DFT results

Formula, Symmetry, Case, Theory, Result, experimental value
TiMn₅Ga₃Sn, Pm, -, r2SCAN+rVV10, ΔE_f -0.19 eV atom⁻¹, -
Mn₂RhAu, I4/mmm, -, r²SCAN, maximum atomic magnetic moment μ_max 4.05 μ_B; volume magnetization μ_0M 0.00 T; Fermi-level spin polarization magnitude 0.0 %; energetic preference for ferromagnetism over the lowest-lying alternative ordering -172 meV per magnetic atom, -
CrVO₃, R3c, start: r²SCAN, G0W0 from r2SCAN, r2SCAN+G0W0 band gap 1.48 eV; smallest same-spin direct gap from G0W0 on top of r²SCAN 1.50 eV; spin splitting of the conduction band edge (r2SCAN+G0W0) 0.00 eV; valence band edge spin splitting (G0W0 on r2SCAN) 0.00 eV, -
Li₄AgO₃, P4̄m2, -, r²SCAN, calculated density 3.95 g cm⁻³; energy relative to the most stable decomposition products 72 meV/atom; cohesive energy (E_coh) 3.72 eV atom⁻¹; total DOS at the Fermi energy 0.11 per eV per atom, -
La₂RuI₂, R3̄m, -, r2SCAN+rVV10, atomic volume 34.4 Å^3/atom, -
PdRuF₆, R3̄, -, "r2SCAN linear response, Monte Carlo", linear-response Néel temperature T_N 192 K, -
Ti2F7, I4/mmm, -, r2SCAN+U, atomic volume 13.3 Å^3/atom, -
Mn₂FeSbO₆, R3, -, r2SCAN+rVV10, net magnetization 0.50 μB/atom, "Mn2FeSbO6 (ilmenite-type, Fe/Sb disordered, R-3): saturation moment per atom = 0.435 μB (ceramic, 10 K, SQUID magnetometry)"
YbNi, Pnma, -, r²SCAN, calculated density 9.78 g cm⁻³; energy relative to the most stable decomposition products 5 meV/atom; cohesive energy (E_coh) 3.60 eV atom⁻¹; total DOS at the Fermi energy 2.08 per eV per atom, -
scheelite SrWO₄, I4₁/a, -, an optimally tuned hybrid with spin-orbit coupling, calculated band gap 7.07 eV, -
RbBaTl₄, P6/mmm, -, r²SCAN, net magnetization 0.00 μB/atom, -
La₂Te₃, R3̄c, -, HSE06, calculated band gap 1.50 eV, La2Te3 (I-43d): band gap = 1.4 eV
NaMgAlF₆, R3, -, r²SCAN, calculated density 3.02 g cm⁻³; energy relative to the most stable decomposition products 11 meV/atom; cohesive energy (E_coh) 4.97 eV atom⁻¹, -
LiH₆AsO₆, R3, -, r2SCAN+rVV10, ΔE_f -1.31 eV atom⁻¹, -
KFeTe₂, C2/m, -, r²SCAN, calculated density 4.14 g cm⁻³; cohesive energy (E_coh) 3.13 eV atom⁻¹, -
La₂MnFeSi₂, P4̄m2, -, r²SCAN, calculated band gap 0.00 eV, -
Hf₂WRe₃, Ama2, -, r²SCAN, atomic volume 17.4 Å^3/atom, -
κ-Al₂O₃, -, -, DD-r2SCANH, calculated band gap 9.08 eV, Al2O3 (phase not stated): band gap = 8.7 eV
NaHg₂O₂I, P6₂22, -, HSE06, calculated direct band gap 2.70 eV, -
KBaTe₄, P4/nbm, -, r²SCAN, net magnetization 0.00 μB/atom, -
Cs2CdSn, Cmcm, no spin, r²SCAN, calculated band gap 0.45 eV, -
RbF₃, C2/m, -, PBE0, calculated direct band gap 5.27 eV; calculated density 2.71 g cm⁻³; energy relative to the most stable decomposition products 11 meV/atom, -
NaClF₂, C2/m, -, r²SCAN, calculated density 2.48 g cm⁻³; cohesive energy (E_coh) 2.77 eV atom⁻¹, -
ScZrNi, P4/mbm, -, PBE, ΔE_f -0.30 eV atom⁻¹, -